r2SCAN+rVV10 predicts that orthorhombic Na₅AsSe₄Br₂ (Amm2, orthorhombic) has a volume of 27.9 Å³ per atom.
r²SCAN gives M-LiTa₃O₈ a volume of 11.5 Å³ per atom. Experimentally, it has a volume of 11.41 Å³/atom (diffraction).
r²SCAN gives tetragonal Nb₃Al₂ (P4/mbm, tetragonal) a volume of 17.1 Å³ per atom.
r2SCAN+rVV10 gives rhombohedral TbAg₃Te₃ (R3̄, rhombohedral) a volume of 27.1 Å³ per atom.
r2SCAN+rVV10 predicts that orthorhombic SrP₆N₁₂H₄ (Fmm2, orthorhombic) has a volume of 10.6 Å³ per atom.
HSE predicts that Cu2CdSiS4 (I-42m) has a volume of 19.4 Å³ per atom. In experiments on Cu2CdSiS4 (Pmn21), the volume is 19.24 Å³/atom (diffraction).
r²SCAN gives Ni2Ga2Si (P-3m1) a volume of 13.0 Å³ per atom.
vdW-DF-cx gives La4P2Br3 (P-3m1) a volume of 29.4 Å³ per atom.